Simulation summary

- WMoN2 [P3m1], (11-20) surface, 7.3 Å film: PBEsol work function 4.24 eV
- TiVRuC [P-3m1]: PBEsol formation energy -0.51 eV/atom
- beta-yttrium pyrosilicate (110) surface [C2/m], 10.8-Å-thick slab: HSE06@PBE calculated band gap 5.86 eV
- Ta4Zn5 [I4/mmm]: PET-MAD-S 1.6 (machine-learned potential) formation energy -0.08 eV/atom
- MgV2O6 [C2/m], neutral Mg-on-V antisite, 27-atom cell: r2SCAN net spin moment of the cell 1 μB, largest spin moment on one atom 0.416 μB
- Ge2Si3C3Sn2 [P3m1]: PET-MAD-S 1.6 (machine-learned potential) bulk modulus 114 GPa
- GeSi2 [P-1], neutral silicon-on-germanium antisite (next to 1 Ge and 3 Si), 24 atoms per supercell: PBE+D2 calculated widest gap near the Fermi level 0.536 eV, calculated gap between filled and empty levels 0.536 eV
- Al2NP (11-20) surface [P3m1], 3.5-Å-thick slab: LDA electron affinity 3.22 eV
- HfSnO4 [Cmmm]: PBE volume 12.7 Å³/atom
- InAl2GaAs3Sb [Cm]: PBEsol mean distance from Ga to its 4 nearest neighbours 2.506 Å, mean distance from Al to its 4 nearest neighbours 2.536 Å
- zinc metastannate [R32], neutral tin vacancy defect, 40-atom supercell, referenced to the pure elements: MACE-MPA-0+D3(BJ) (machine-learned potential) formation energy 9.25 eV
- Mo4FeCoB4 [P4/m]: PBE lattice constant a 5.723 Å, lattice constant c 3.183 Å
- OsPtO4 (010) surface [Cmmm], 9.7-Å-thick slab: PBE work function 6.20 eV
- hcp Pb [P63/mmc], (10-10) surface, 14.9 Å film: LDA surface energy 0.46 J/m2; vs experiment: Pb (fcc, Fm-3m): mean surface energy = 0.56 J/m²
- TiGeSi [C2/c]: r2SCAN density of states within about 0.2 eV of the Fermi level 0.329 states/eV per atom
- As2Si3O9 [P63/m], sheet, 2 layers: LDA electron affinity 1.61 eV
- SiGeO4 (100) surface [P21], 13.0-Å-thick slab: r2SCAN surface energy 1.53 J/m2
- tantala [Pbam], substitutional niobium on the tantalum site, 1/8 substitution: BLYP (remark: doubtful: it includes the strain energy of another functional's geometry) substitution energy 0.79 eV
- 3R-silver indium oxide, neutral oxygen vacancy defect, 28-atom supercell, referenced to the pure elements: SevenNet-l3i5 (machine-learned potential) formation energy 3.18 eV
- Zn2SeTe (11-20) surface [P3m1], 8.4-Å-thick slab: SevenNet-0 (machine-learned potential) surface energy 0.18 J/m2
- beta-silicon nitride, substitutional sulfur on the nitrogen site (site 1 of 2), 1/16 substitution: AM05 (remark: doubtful: it includes the strain energy of another functional's geometry) substitution energy 5.50 eV
- HfSiO4 [Cmmm]: PET-OMat-S+D3(BJ) (machine-learned potential) volume 10.2 Å³/atom; vs experiment: HfSiO4 (I41/amd): volume = 10.73 Å³/atom (diffraction)
- HfSTe [P3m1], I substituting for S, 1 in 9: PET-OMat-S (machine-learned potential) (remark: doubtful: it includes the strain energy of another functional's geometry) substitution energy 1.01 eV
- MgBe3O4 [Cm]: PBE calculated band gap 5.49 eV
- Cd2Al3CrS8 [R-3m]: PET-OMat-S (machine-learned potential) volume 19.8 Å³/atom
- SiGe [C2/c]: r2SCAN calculated band gap 0.73 eV; vs experiment: Si0.5Ge0.5 (alloy, amorphous): optical gap = 1.43 eV (film, hydrogenated a-Si,Ge:H, about 50 at.% Ge, magnetron sputtered, Tauc plot)
- Pb4S3Se [Pmmm], substitutional iodine on the selenium site, 1/4 substitution: SevenNet-l3i5 (machine-learned potential) substitution energy 0.33 eV
- Sn2GeSi [P3m1], neutral Sn vacancy (site 3 of 4), 32-atom cell: WC density of states within about 0.4 eV of the Fermi level 0.242 states/eV per atom
- MgHfTa2O8 [C2], neutral Mg-on-Ta antisite (site 1 of 2), 24-atom cell: PBE (remark: doubtful) largest spin moment on one atom 0.623 μB
- Pd2Si [P31m], Zn substituting for Pd (4-fold site), 1 in 18: PET-OMat-S (machine-learned potential) substitution energy 1.28 eV
- zinc-blende aluminum nitride (110) surface, 9.3-Å-thick slab: PBEsol mean distance to the nearest neighbour 1.852 Å, distance between the film's outermost nuclei 7.749 Å, shortest distance between two atoms 1.793 Å
- tungsten diphosphide [C2/m], neutral phosphorus vacancy defect (8-fold site), 36 atoms per supercell: optB88-vdW density of states within about 0.4 eV of the Fermi level 0.394 states/eV per atom